First-principles data

hexagonal TiCu (space group P-6m2, #187) | MACE-MPA-0 (machine-learned potential) | cell volume per atom: 14.5 Å^3/atom [experiment: TiCu (P4/mmm): volume = 14.08 Å³/atom (diffraction)]
α-Ga4GeO8, at 3 GPa | GGA-PBE | hole effective mass (harmonic mean over directions): 3.192 m_e